DFT results

At the r2SCAN+rVV10 level, CoHg8Ag8Sb7Se16 (space group #1) shows an atomic volume of 25 A^3/atom.
At the the study of doping limits (r2SCAN, against HSE06's band edges) level, Sr2Cu2MgO2S2 (space group I4/mmm) shows an n-type doping limit below the conduction band minimum of 1.94 eV, a p-type doping limit relative to the valence band maximum of -0.11 eV and a lesser of the p-type doping limit above E_V and the n-type doping limit below E_C of -0.11 eV.
According to r2SCAN+rVV10, ZrGeO3 (space group #148) has an incompressibility of 43 GPa.
At the r2SCAN+rVV10 level, lead silicide (PbSi3) (space group #115) shows a ΔE_f of 0.3 eV atom⁻¹.
According to r2SCAN+rVV10, SiTe (space group R-3m) has an energy barrier for interlayer sliding of 1.76 meV/Å^2 and a barrier height for layer gliding (at the higher-barrier gap where there are two) of 68.71 meV/Å^2.
At the r2SCAN level, a neutral Pr vacancy in LiPr2Ir2 (space group Immm) (remark: 4f moments left out) shows a M_tot(with vacancy) − M_tot(pristine) of 0.00 Bohr magnetons.
According to r2SCAN, YZnSn2 intermetallic (space group #129) has a computed E_gap of 0.0 eV.
At the r2SCAN level, a (10-10) slab of zirconium gallium nitride (Zr2GaN) (space group #194) shows a work function of 3.6 eV.
At the r2SCAN level, scandium indium sulfide (ScInS2) (space group #194) shows an incompressibility of 52 GPa.
According to r2SCAN+rVV10, a (110) slab of zirconium antimonide (Zr3Sb) (space group #82) has a work function of 3.5 eV.
According to r2SCAN, Ca2MgGe2O7 (space group P-421m) has a shear modulus of 19 GPa and a Young's modulus (Y) of 54 GPa.
According to r2SCAN, niobium molybdenum carbide (Nb4MoC4) (space group #87) has an incompressibility of 266 GPa.
At the r2SCAN level, TlHf2C MAX phase shows an elongation of the crystal's equilibrium form of 1.02, a particle flatness (Wulff model) of 1, a percentage of total facet area from the dominant form in the equilibrium morphology of 40 %, an average surface energy of the equilibrium crystal shape of 1.935 J/m^2, a 5 nm particle formation energy of -0.448 eV atom⁻¹ and a Wadell sphericity of the Wulff polyhedron of 0.94.
At the r2SCAN level, the (111) surface of BaSe2S (space group P21) shows a surface energy σ of 0.4 J/m^2.
At the r2SCAN+rVV10 level, CoAl2O4 (space group Fd-3m) shows an atomic volume of 9 A^3/atom.
According to r2SCAN, ZrTiIr intermetallic (space group #74) has a magnetic moment per atom of 0.0 μB per atom.
At the r2SCAN level, Cs5GeAs3 (space group #62) shows a computed lowest direct bandgap of 1.05 eV.
According to G0W0@r2SCAN, terbium(III) telluride (space group #70) (start: r²SCAN) (remark: 4f levels left out) has a lowest direct QP gap from one-shot GW starting from r2SCAN of 1.61 eV and a smallest vertical gap minus band gap by single-shot GW on r2SCAN orbitals of 0.00 eV.
According to r2SCAN, magnesium niobium oxide (Mg3Nb2O8) (space group #12) has a computed E_gap of 4.8 eV.
According to r2SCAN+rVV10, strontium nickel arsenide (SrNi4As2) (space group #136) has a ΔE_f of -0.5 eV atom⁻¹.
According to HSE06, GaSr2BaO4F (space group #140) has a computed E_gap of 5.7 eV.
At the r2SCAN level, Sc5Sb4S (space group #87) shows a ΔE_f of -1.3 eV atom⁻¹.
According to r2SCAN, the v_O[0] defect in mercury(II) molybdate (space group #15) (O-rich) has an E_f of 2.9 eV.
According to r2SCAN, nickel platinum silicide (Ni2PtSi4) (space group #12) has a computed E_gap of 0.0 eV.
According to r2SCAN, a (001) slab of titanium tantalum carbide (Ti2Ta2C3) (space group #12) has an E_ads(H) from r2SCAN of -1.32 eV, an E_ads(Cl) from r2SCAN of -3.22 eV and a hydrogen adsorption energy minus chlorine adsorption energy with the r2SCAN meta-GGA functional of 1.90 eV.
At the r2SCAN level, CuBe2 (space group Fd-3m) shows a ρ_calc of 5.11 g/cm³, a ΔE vs. competing phases of -32 meV/atom, a cohesive energy (E_coh) of 3.98 eV atom⁻¹ and a density of states at the Fermi energy of 0.14 per eV per atom.
According to r2SCAN+rVV10, potassium silver tin selenide (K3AgSn3Se8) (space group #125) has a ρ_calc of 4.60 g/cm³, a ΔE vs. competing phases of 1 meV/atom and a cohesive energy (E_coh) of 3.32 eV atom⁻¹. When K3AgSn3Se8 (P4/nbm) is measured, the density is 4.592 g/cm³ (tetragonal, single crystal, calculated from X-ray cell).
According to r2SCAN, LaNiGa intermetallic (space group #62) has an atomic volume of 20 A^3/atom. Experiment gives LaNiGa (P21/c) a volume of 20.64 Å³/atom (diffraction).
At the r2SCAN+rVV10 level, YPS (space group #62) shows a ΔE_f of -1.8 eV atom⁻¹.
At the vdW-DF-cx level, Sr3Ir intermetallic (space group #63) shows a ρ_calc of 5.47 g/cm³, a ΔE vs. competing phases of 7 meV/atom and a density of states at the Fermi energy of 0.62 per eV per atom.
At the r2SCAN level, the Al_i defect in V5SiC2 (space group #140) shows an Al-induced change in net cell magnetic moment (one atom added) of 0.00 Bohr magnetons.
According to an optimally tuned hybrid, CaAl2O4 (space group P21/c) has a computed E_gap of 8.1 eV.